| Formula | Space group | Case | Functional | Remark | Result | measured |
|---|---|---|---|---|---|---|
| HgNa₂S₄Si | I-42m | on the lattice of Na2HgSiSe4 | HISS | - | computed band gap 2.29 eV | - |
| KNbF₆ (potassium hexafluoroniobate) | Fm-3m | - | N12 | - | volume 23.3 Å³/atom | KNbF6 (P-4c2): volume = 16.85 Å³/atom (diffraction) |
| Ga3AlSb2PN | Pm | - | BLYP | doubtful: it includes the strain energy of another functional's geometry | energy of mixing from Ga3AlSb3N and Ga3AlP3N in the Pmm2 structure 19.99 meV/atom | - |
| ordered MgSn₀.₅Si₀.₅N₂ | I-42m | -4.5% uniaxial strain along [100], other dimensions held | HSE | - | computed band gap 2.99 eV | - |
| H₄NNaS₄W | I-4 | - | r²SCAN+rVV10 | - | formation energy -0.64 eV/atom | - |
| AuCs₃K₂Sb₂ | R-3m | -1.2% biaxial strain in the (0001) plane | r²SCAN | - | lattice constant a 6.175 Å; lattice constant c 29.45 Å; density 4.699 g/cm³; mean distance to the nearest neighbour 3.313 Å; shortest distance from K to its first shell of neighbours 3.645 Å; longest distance from K to its first shell of neighbours 3.837 Å | - |
| HfS (hafnium monosulfide) | I4₁md | - | RPA@r²SCAN | - | energy relative to the P-6m2 structure 27.96 meV/atom | - |
| As₂Ga₃S₃SbZn₃ | Cm | - | GGA-PBEsol | - | computed band gap 0.51 eV | - |